Formula  Space group  Theory  Volume [Å³/atom]  experimental value
KCa2AcTe4  P2/m  r²SCAN+rVV10  35.5  -
lanthanum orthophosphate (LaPO$_4$)  Pnma, #62  r2SCAN meta-GGA  14.9  LaPO4 (P21/c): volume = 12.79 Å³/atom (diffraction)
Na$_2$FeSe$_2$  Ibam, #72  r2SCAN meta-GGA  23.0  -
ZrVAl  Imma, #74  r2SCAN meta-GGA  17.9  -